* RbCsF4 [Cmmm]: DFT-PBEsol volume per atom 19.5 A^3/atom
* Cu4CoNb [F-43m]: DFT-HSE06 volume per atom 12.4 A^3/atom
* CdGeO3 perovskite [Pnma]: DFT-PBEsol volume per atom 10.4 A^3/atom [expt.: CdGeO3 (C2/c): volume = 13.41 Å³/atom (diffraction)]
* PdIrSi2 [P4mm]: DFT (LDA) volume per atom 13.5 A^3/atom